formula & symmetry & case & method & remark & result & lab value \\
\hline
orthorhombic Co3Si & Cmcm & (010) surface, 3.7 Å film & PBEsol & - & surface energy per unit area 2.83 J m⁻² & - \\
monoclinic Cd2HgSe2Te & Cm & - & Stillinger-Weber (force field) & - & Hill-averaged shear modulus GH 22.87 GPa; Young's modulus (Voigt–Reuss–Hill average) 59.34 GPa; Poisson's ratio from the Hill-averaged bulk and shear moduli 0.297; aggregate compressional wave velocity VP 3.464 km s⁻¹; speed of sound (shear waves, polycrystal) 1.860 km s⁻¹; Debye temperature from elastic constants 199.5 K & - \\
tetragonal CaAuZn3 & I4mm & (100) surface, 8.1 Å film & r²SCAN & - & surface energy per unit area 0.94 J m⁻² & - \\
tetragonal VMo2 & I4/mmm & - & r²SCAN & - & unit-cell parameter a 3.091 Å; lattice parameter c 9.270 Å; mass per unit volume 9.104 g cm⁻³; ⟨dNN⟩ 2.671 Å; minimum interatomic distance 2.671 Å & - \\
FePt5Zn4 & P4/mmm & - & r2SCAN+rVV10 & - & volume 13.9 A^3/atom & - \\
orthorhombic CoPd5 & Cmmm & (100) surface, 7.6 Å film & PBEsol & - & workfunction 5.11 eV & - \\
monoclinic HfGe3O8 & C2/m & Si(Ge) center (site 2 of 2), 1 in 9 & HSE06 & doubtful: it includes the strain energy of another functional's geometry & substitution energy -2.89 eV & - \\
cubic K2LaO6At & Fm-3m & (110) surface, 6.1 Å film & r²SCAN & - & electron affinity χ 4.29 eV & - \\
Pt4Pd4Bi & I4/mmm & - & r2SCAN+SOC & doubtful: it includes the strain energy of another functional's geometry & formation enthalpy -0.07 eV atom⁻¹ & - \\
tetragonal Ag2GaBO4 & I-4 & (100) surface, 9.7 Å film & HSE03 & - & electron affinity χ 3.86 eV & - \\
Sb2SSeI2 & Pm & sheet, 2 layers & HISS+SOC & doubtful & IP 6.15 eV & - \\
1T-VTe2 & P-3m1 & Ta(V) center, 1 in 9 & HISS & doubtful & total spin magnetic moment of the cell 14.61 μB & - \\
monoclinic In3Ga2AlAs6 & Pm & As(Ga)⁰ center (site 1 of 2), 24-atom cell, from the pure elements & rMS-RPBEl & doubtful: it includes the strain energy of another functional's geometry & formation energy 1.78 eV & - \\
ScCu2Al & Fm-3m & - & r²SCAN & - & unit-cell parameter a 6.164 Å & a = 6.199 Å \\
monoclinic SbSe & C2/m & nanosheet, 2 layers & rev-vdW-DF2 & - & cleavage energy 0.39 J m⁻² & - \\
tetragonal Hf4VN4 & I4/m & - & r2SCAN+SOC & - & calculated band-gap energy 0.00 eV & - \\